crystal, symmetry, system, experimental value, method, result
magnesium cadmium zinc oxide (MgCd2Zn3O6), "Pm, No. 6", "neutral hydrogen at an interstitial site, supercell size: 24 atoms, reference: pure elements", -, r²SCAN+D3(BJ), formation energy 0.6 eV
C1 N4 Ti3 V2, "I4mm, No. 107", "neutral nitrogen vacancy (site 2 of 4), periodic cell with 50 atoms", -, r²SCAN, average DOS within approximately ±0.4 eV of the Fermi level 0.460 states/eV per atom
barium silver aluminum germanide (BaAgAlGe2), "I-4m2, No. 119", -, -, mBEEF, average DOS within approximately ±0.4 eV of the Fermi level 0.322 states/eV per atom
niobium nickel antimonide (Nb3Ni5Sb5), "C2, No. 5", "(100) surface, 4.6 Å thick layer", -, r²SCAN, surface energy γ 1.6 J/m^2
Co-Ag-Cu compound CoAgCu5, "R3m, No. 160", -, -, GGA-PBEsol, lowest optical phonon frequency at Γ (imaginary shown as negative) 45.55 1/cm
tin selenide (Sn2Se3), "R-3c, No. 167", "(0001) surface, 13.0 Å thick layer", -, HSE, calculated band gap 0.7 eV
palladium nickel germanide (Pd3Ni5Ge4), "Pm, No. 6", "neutral nickel vacancy (next to 5 Ge, 4 Ni and 4 Pd), supercell size: 24 atoms, reference: pure elements", -, r²SCAN, formation energy 0.6 eV
strontium calcium germanide (SrCaGe), "P31m, No. 157", "sodium on the strontium site, sublattice concentration 1/9", -, GGA-PBEsol, substitution energy 1.0 eV
perovskite YVO3, "Pnma, No. 62", -, "ordered moment = 1.72 μB (low-temperature perovskite phase (below 75 K), single crystal, for V, neutron diffraction magnetic refinement)", DFT-LDA, average DOS within approximately ±0.4 eV of the Fermi level 0.483 states/eV per atom; spin polarization ratio near the Fermi energy 95.27 %; max. atomic spin moment m_s 1.969 μB
praseodymium copper oxide (Pr2CuO4), "I4/mmm, No. 139", "(100) surface, 7.8 Å thick layer", -, MACE-MPA-0 (machine-learned potential), surface energy γ 1.0 J/m^2
V-Au-Cu compound VAu6Cu, "Pmmm, No. 47", "neutral vanadium on the copper site, periodic cell with 32 atoms", -, AM05, average DOS within approximately ±0.4 eV of the Fermi level 0.830 states/eV per atom; spin polarization ratio near the Fermi energy 10.90 %; total magnetic moment per cell 3.353 μB; max. atomic spin moment m_s 2.541 μB
cobalt aluminum silicide (Co2AlSi2), "P-3m1, No. 164", "molybdenum on the cobalt site, dopant: Mo, 16.7%", -, WC, average DOS within approximately ±0.4 eV of the Fermi level 0.526 states/eV per atom
Sc-Ag-In compound Sc3AgIn2, "P4/mmm, No. 123", -, -, r²SCAN, unit cell dimension a 3.402 angstrom; unit-cell parameter c 11.20 angstrom
(100)-oriented Al2 Ga3 P4 Sb1 surface, "Imm2, No. 44", 7.9 Å thick layer, -, r²SCAN, E_vac − E_CBM 4.1 eV
Cr-Co compound Cr15Co, "Pm-3m, No. 221", -, -, optB88-vdW, average DOS within approximately ±0.4 eV of the Fermi level 1.173 states/eV per atom; spin polarization ratio near the Fermi energy 0.02 %; max. atomic spin moment m_s 1.355 μB
C2 Ge3 Si7, "P3m1, No. 156", -, -, GGA-PBEsol, average DOS within approximately ±0.4 eV of the Fermi level 0.113 states/eV per atom